When PbMgS2 in I-42d is calculated with hybrid DFT (HSE06), the theoretical band-gap energy is 1.82 eV.
We ran HSEsol on hexagonal Hf1 Se1 in P6₃/mmc, #194 (on the lattice of TiSe) and found that its theoretical band-gap energy is 0.00 eV.
When tetragonal Al4 Co2 Cu1 Ru1 in I4/mmm, #139 (-0.75% biaxial strain in the (001) plane) is calculated with DFT (PBEsol), the mean atomic volume is 12.1 Å^3/atom.
We ran DFT (r2SCAN) on monoclinic Al2 Co1 Pt1 in P2₁, #4 and found that its magnetic moment is 0.26 μ_B/atom.
When orthorhombic As3 Ga2 In2 P1 in Cmm2, #35 (P1 order with 67% unlike pairs) is calculated with hybrid DFT (HSE06), the theoretical band-gap energy is 0.92 eV.
When orthorhombic Al1 Ga1 In2 N4 in Amm2, #38 is calculated with PET-OMat-S+D3(BJ) (machine-learned potential), the mean atomic volume is 13.2 Å^3/atom.
When monoclinic Ag1 As1 Sb2 Si2 in Cc, #9 is calculated with DFT (PBEsol), the DOS near EF (about ±0.4 eV) is 0.215 states/eV per atom.
We ran MS-PBEl on cubic Au1 Rh7 in Fm3̄m, #225 and found that its mean atomic volume is 14.1 Å^3/atom.
We ran hybrid DFT (HSE06) on orthorhombic Gd3 Nb1 O7 in C222₁, #20 (+3% shear strain between [010] and [100]) and found that its magnetic moment is 1.91 μ_B/atom.
We ran DFT (PBEsol) on Y3TiCo8 in R3m (at 2.5 GPa) and found that its magnetic moment is 0.00 μ_B/atom.
We ran rVV10 on triclinic C₁₀H₁₂As₂O₄ in P1̄, #2 and found that its mean atomic volume is 10.7 Å^3/atom.
When tetragonal Ag2 In1 Sb1 Se4 in I4̄m2, #119 is calculated with hybrid DFT (HSE06), the theoretical band-gap energy is 0.00 eV.
Experimentally, NpSe (Fm-3m) has an ordered moment of 1.3 μB (for Np). We ran PBEsol+SOC on NpSe in Pm-3m and found that its DOS near EF (about ±0.2 eV) is 2.290 states/eV per atom, its maximum spin magnetic moment on a single atom is 3.899 μ_B and its largest single-atom μ_orb (magnitude) is 3.011 μ_B.
When La3Hg3Bi4 in I-43d is calculated with hybrid DFT (HSE06), the theoretical band-gap energy is 0.00 eV.
When cubic Au3 O4 P1 in P4̄3m, #215 is calculated with DFT (r2SCAN), the reflectance (589 nm) is 11.85 %, the refractive index n (λ = 589 nm) is 1.826, the optical extinction coefficient at a wavelength of 589 nm is 0.547, the refractive index n (λ = 193 nm) is 2.215 and the optical extinction coefficient at a wavelength of 193 nm is 0.761.
When tetragonal Fe2 O9 Pb3 Ru1 in P4/mmm, #123 is calculated with DFT (PBEsol), the ρ is 9.371 g/cm³, the mean NN distance is 2.067 Å, the lattice constant a is 3.822 Å, the lattice constant c is 11.87 Å and the average of the 12 shortest interatomic distances from the Pb site is 2.738 Å.
We ran AM05 on tetragonal As2 C1 Li2 in I4/mmm, #139 (remark: doubtful) and found that its hole eff. mass (directional harmonic avg.) is 0.222 m0.
When cubic Ca1 Co4 Mg1 in F4̄3m, #216 (+1.5% uniaxial strain along [001], other dimensions held) is calculated with r2SCAN+rVV10, the magnetic moment is 0.99 μ_B/atom.
We ran r2SCAN+D3(BJ) on orthorhombic CuGeO₃ in Pmma, #51 and found that its magnetic moment is 0.20 μ_B/atom.
When stannite BeCu₂SnS₄ is calculated with DFT (r2SCAN), the formation energy is -0.62 eV atom⁻¹.
When hexagonal Bi2 Ca1 In2 in P6₃/mmc, #194 is calculated with DFT (PBEsol), the elastic modulus C44 is 16.94 GPa, the ν (Hill average) is 0.291, the polycrystalline longitudinal sound velocity is 2.952 km/s, the aggregate shear-wave velocity VS is 1.603 km/s and the ΘD (elastic) is 165.1 K.
When orthorhombic Ge6 Mo1 Ti2 in C222, #21 (+1% biaxial strain in the (001) plane, other dimensions held) is calculated with DFT (r2SCAN), the mean NN distance is 2.641 Å, the shortest Mo nearest-neighbour distance is 2.655 Å and the maximum first-shell Mo–neighbour separation r_max is 2.865 Å.
When tetragonal Cd1 S2 Zn1 in P4̄m2, #115 is calculated with HSE06@PBE, the theoretical band-gap energy is 2.49 eV.
We ran optB88-vdW on C2I4O2Pt2 in C2/c and found that its mean atomic volume is 28.9 Å^3/atom.